Ca$_{2}$NiSn$_{2}$O$_{7}$ (P-42$_{1}$m) | PBE+U | volume 15.6 Å³ per atom
TiS$_{2}$ (titanium(IV) sulfide) (P6$_{3}$/mmc), -0.5% uniaxial strain along [0001] | GFN1-xTB (tight binding) (remark: doubtful: it relaxed to a cell whose proportions differ from the given one's by over 8%) | volume 17.0 Å³ per atom [experiment: unstrained TiS2 (C2/m): volume 39.12 Å³/atom (diffraction)]
MgGeO$_{3}$ (magnesium metagermanate) (R32), +1.6% biaxial strain in the (11-20) plane | GGA-PBE | volume 10.2 Å³ per atom [experiment: unstrained MgGeO3 (C2/c): volume 10.88 Å³/atom (293 K, diffraction)]
γ-TiCu (P4/nmm) | GGA-PBE | volume 14.4 Å³ per atom [experiment: volume 14.22 Å³/atom (diffraction)]
CaPbTi$_{2}$O$_{6}$ (Amm2) | PBEsol+U (remark: doubtful: it relaxed to a cell whose proportions differ from the given one's by over 8%) | volume 12.3 Å³ per atom
alpha-elemental tin | DFT-LDA | volume 33.0 Å³ per atom [experiment: volume 34.19 Å³/atom (diffraction)]
rock-salt sodium fluoride, at 4 GPa | GGA-PBEsol | volume 11.7 Å³ per atom [experiment: NaF (Fm-3m) at ambient pressure: volume 12.49 Å³/atom (341 K, diffraction)]
SrPb (Cmcm) | PET-OMat-S (machine-learned potential) | volume 37.6 Å³ per atom [experiment: volume 35.66 Å³/atom (diffraction)]
MgLaYO$_{4}$ (I4mm), at 4 GPa | MS2 | volume 12.4 Å³ per atom
Mg$_{4}$CdZnO$_{6}$ (P-3m1), -1% uniaxial strain along [11-20] | SevenNet-0 (machine-learned potential) | volume 10.3 Å³ per atom
PtLiSi (F-43m), +3% biaxial strain in the (001) plane | DFT-LDA | volume 15.2 Å³ per atom
HfSiO4 (I41md), at 15 GPa | r2SCAN meta-GGA | volume 9.6 Å³ per atom [experiment: HfSiO4 (I41/amd) at ambient pressure: volume 10.73 Å³/atom (diffraction)]
zinc-blende gallium(III) nitride (F-43m) | PET-OMat-S+D3(BJ) (machine-learned potential) | volume 11.5 Å³ per atom [experiment: GaN (P63mc): volume 11.52 Å³/atom (diffraction)]
InF$_{3}$ (indium(III) fluoride) (Pm-3m) | MACE-MPA-0+D3(BJ) (machine-learned potential) | volume 18.4 Å³ per atom [experiment: InF3 (R-3c): volume 15.19 Å³/atom (diffraction)]
InS (I4/mcm), +0.75% uniaxial strain along [110] | r2SCAN meta-GGA | volume 25.7 Å³ per atom [experiment: unstrained InS (Pnnm): volume 23.29 Å³/atom (diffraction)]
ordered InAl$_{0.5}$Ga$_{0.5}$MgO$_{4}$ (Pm) | GGA-PBE | volume 11.8 Å³ per atom
ordered Na$_{0.5}$Li$_{0.5}$S (P3m1) | GGA-PBE | volume 19.9 Å³ per atom
WTaS$_{3}$Te (P3m1) | PBE+D3(BJ) | volume 19.5 Å³ per atom
AsTe (Fm-3m) | DFT-LDA | volume 24.8 Å³ per atom
BaCuMnF$_{7}$ (C2/c) | PBE+U | volume 14.4 Å³ per atom
BiMn$_{2}$SbO$_{6}$ (R3), spins ferromagnetic | GGA-PBE | volume 12.7 Å³ per atom
MgSnO2 (Imma), +1.5% uniaxial strain along [010] | PBE+D3(BJ) | volume 16.5 Å³ per atom
ordered AgMg$_{0.5}$Hg$_{0.5}$AsS$_{3}$ (P1), -1.5% uniaxial strain along [100] | GGA-PBEsol | volume 20.8 Å³ per atom
BaHfSi3O9 (P-6c2), +0.8% biaxial strain in the (0001) plane | r2SCAN meta-GGA | volume 14.3 Å³ per atom [experiment: unstrained BaHfSi3O9 (P-6c2): volume 14.20 Å³/atom (diffraction)]